First-principles data

We ran DD-r²SCANH with spin-orbit coupling on MgZrS3 [R-3] and found that its excess of the least direct gap over the band gap by DD-r2SCANH is 0.39 eV. When CoGaGe [Pnma, orthorhombic] is calculated with DFT (r2SCAN), the formation energy is 0.00 eV per atom. We ran hybrid DFT (HSE06) on Tl<sub>3</sub>NbO<sub>4</sub> [Pmn2<sub>1</sub>, orthorhombic] and found that its volume is 23.5 Å³ per atom. When Hg<sub>2</sub>CdSe<sub>3</sub> [Cc, monoclinic] is calculated with r²SCAN+rVV10, the bulk modulus is 53 GPa. When HgSn<sub>11</sub>Se<sub>22</sub> [P-1, triclinic] is calculated with r²SCAN+rVV10, the mean surface energy of the equilibrium shape is 0.27 J/m², the share of the equilibrium shape on its main form of face is 49 %, the flatness of the equilibrium shape is 2.87, the elongation of the equilibrium shape is 1.03, the sphericity of the equilibrium shape is 0.77 and the formation energy of a 5 nm particle is -0.337 eV per atom. When the (001) face of Ca<sub>2</sub>CuAlO<sub>3</sub>S [P4/nmm, tetragonal] is calculated with DFT (r2SCAN), the surface energy is 1.05 J/m². When PbIn2O4 [Fd-3m] is calculated with DFT (r2SCAN), the shear modulus is 25 GPa and the Young's modulus is 72 GPa. We ran hybrid DFT (HSE06) on InSbO4 [P21/c] and found that its calculated least direct gap is 2.74 eV and its calculated band gap with spin-orbit coupling is 2.74 eV. When (H<sub>3</sub>O)<sub>2</sub>(N<sub>2</sub>O<sub>5</sub>)(NO<sub>3</sub>)<sub>2</sub> [C2, monoclinic] is calculated with r²SCAN+rVV10, the bulk modulus is 11 GPa. We ran DFT (r2SCAN) on Ni<sub>4</sub>Zn<sub>3</sub>Ge [Im-3m, cubic] and found that its bulk modulus is 178 GPa. When Zn<sub>3</sub>B<sub>2</sub>N<sub>4</sub> [R-3m, rhombohedral] is calculated with hybrid DFT (HSE06), the calculated least direct gap is 2.96 eV, the density is 4.00 g/cm³ and the energy above competing phases is 275 meV/atom. When Bi2Si3O9 [P63/m] is calculated with DFT (r2SCAN), the bulk modulus is 58 GPa. When CaY<sub>2</sub>HfTe<sub>6</sub> [C2/m, monoclinic] is calculated with r²SCAN+rVV10, the bulk modulus is 30 GPa. We ran r²SCAN+U on FeReO5 [P4/n] and found that its bulk modulus is 26 GPa. We ran DFT (r2SCAN) on Mg<sub>2</sub>ZnN<sub>2</sub> [Ibca, orthorhombic] and found that its density is 3.97 g/cm³, its energy above competing phases is 19 meV/atom and its cohesive energy is 3.55 eV/atom. We ran r²SCAN+rVV10 on Ca2TeS [P63/mmc] and found that its formation energy is -2.14 eV per atom. We ran hybrid DFT (HSE06) on Ti6Sn4W3MoO32 [P1] and found that its calculated band gap is 3.52 eV. When Ba12Mg2ZrAs8Te4 [P2] is calculated with r²SCAN+rVV10, the density is 4.93 g/cm³, the energy above competing phases is 38 meV/atom and the cohesive energy is 4.14 eV/atom. When Cu<sub>4</sub>SnS<sub>4</sub> [Pnma, orthorhombic] is calculated with DFT (r2SCAN), the formation energy is -0.33 eV per atom. In the lab, it shows a formation enthalpy of -327.7 kJ/mol (298 K, EMF). We ran r²SCAN+rVV10 on AgBi<sub>2</sub>Te<sub>4</sub> [C2/m, monoclinic] and found that its volume is 31.5 Å³ per atom. When Pd<sub>6</sub>Ge<sub>2</sub>Bi [Pnma, orthorhombic] is calculated with r²SCAN+rVV10, the shear modulus is 31 GPa and the Young's modulus is 85 GPa. We ran DFT (r2SCAN) on ScGe<sub>2</sub> [Cmcm, orthorhombic] and found that its mean surface energy of the equilibrium shape is 1.03 J/m², its share of the equilibrium shape on its main form of face is 47 %, its flatness of the equilibrium shape is 1.02, its elongation of the equilibrium shape is 1.1, its sphericity of the equilibrium shape is 0.94 and its formation energy of a 5 nm particle is -0.424 eV per atom. When SrRu<sub>2</sub>Sn<sub>2</sub> [I4/mmm, tetragonal] is calculated with DFT (r2SCAN), the volume is 22.9 Å³ per atom. We ran DFT (r2SCAN) on akimotoite (MgSiO<sub>3</sub>) [R-3, rhombohedral] and found that its volume is 8.7 Å³ per atom. In experiments on it, the volume is 8.75 Å³/atom (diffraction). We ran DFT (r2SCAN) on neutral V<sub>Tl</sub> in TlAgCd<sub>2</sub>Se<sub>4</sub> [I-4, tetragonal] (Tl-rich) and found that its formation energy is 3.29 eV. We ran DFT (r2SCAN) on Co<sub>3</sub>Rh<sub>2</sub>Pd<sub>4</sub> [R-3m, rhombohedral] and found that its magnetic moment is 1.03 μB per atom. When the (105) face of V<sub>2</sub>W [I4/mmm, tetragonal] is calculated with DFT (r2SCAN), the work function is 4.33 eV. When Hf<sub>7</sub>Nb<sub>2</sub>N<sub>9</sub> [Fm-3m, cubic] is calculated with DFT-PBEsol, the magnetic moment is 0.00 μB per atom. When ordered Hg<sub>0.75</sub>Cd<sub>0.25</sub>SnB<sub>2</sub>O<sub>6</sub> [R-3, rhombohedral] is calculated with DFT (r2SCAN), the electronic permittivity by r2SCAN is 3.66. We ran DFT (r2SCAN) on Ta<sub>3</sub>Nb<sub>4</sub>C<sub>7</sub> [P6<sub>3</sub>/m, hexagonal] and found that its bulk modulus is 322 GPa. We ran hybrid DFT (HSE06) on K2Pb2Te3 [I213] and found that its calculated least direct gap is 1.74 eV and its calculated band gap with spin-orbit coupling is 0.83 eV. We ran DFT (r2SCAN) on the (001) face of NaBa<sub>2</sub>Sc<sub>2</sub>Os<sub>6</sub>Si<sub>6</sub> [I4/mmm, tetragonal] and found that its surface energy is 0.23 J/m².